Computed values

β-Si₃N₄, shear strain of +1.12% between the [0001] and [112̄0] directions by hybrid DFT (HSE06) => calculated energy band gap 5.79 eV [expt.: unstrained Si3N4 (cubic spinel, Fd-3m): band gap 4.8 eV (powder, soft X-ray absorption and emission spectroscopy)]
Sr3CaNi4C4 (I-42m) by DFT-PBEsol => calculated energy band gap 0.00 eV
tetragonal Pt₅Au (P4/mmm), (001) in-plane biaxial strain of +1.2% by hybrid DFT (HSE06) => calculated energy band gap 0.00 eV
rhombohedral Mg₂ScWS₆ (R3) by HISS (remark: doubtful: the run may have ended in a false, metastable or unconverged electronic or spin state) => calculated energy band gap 0.00 eV
anatase TiO₂, +1.5% axial strain in the [100] direction by hybrid DFT (HSE06) => calculated energy band gap 3.58 eV [expt.: unstrained TiO2 (anatase, I41/amd): band gap 3.21 eV (powder, UV-vis diffuse reflectance)]
tetragonal Zr₂Sn (I4/mmm) by HISS => calculated energy band gap 0.00 eV
triclinic HfZrTiTe₃S₃ (P1) by SCAN+rVV10 => calculated energy band gap 0.00 eV
trigonal Cu₂ZrP₂ (P3̄m1) by hybrid DFT (HSE06) => calculated energy band gap 0.00 eV
monoclinic Sr₄O₂SBr₂ (C2/m) by HISS => calculated energy band gap 4.06 eV
tetragonal Mg₂Sr (I4₁/amd) by PBEsol+U => calculated energy band gap 0.00 eV
hexagonal In₂O₃ (P6₃/mmc) by LC-ωPBE+SOC => calculated energy band gap 7.61 eV [expt.: In2O3 (bixbyite, Ia-3): band gap 2.9 eV]
cubic RbVN₂ (Fd3̄m) by SCAN => calculated energy band gap 0.76 eV
rhombohedral SnSbSe₃ (R3̄) by HISS+SOC (remark: doubtful: so small a gap may close between the k-points) => calculated energy band gap 0.10 eV
Hf2ZrTiS4Se4 (C2/m) by LDA (VWN) (remark: doubtful: the gap is so narrow that the bands may be crossed or inverted) => calculated energy band gap 0.07 eV
rhombohedral Ga₄Al₂BAs₇ (R3m), constrained to the Ga₄Al₂BP₇ lattice by hybrid DFT (HSE06) => calculated energy band gap 0.96 eV
TiMo2Si2C5 (R3m), -2% biaxial strain in the (0001) plane by DFT-PBEsol => calculated energy band gap 0.00 eV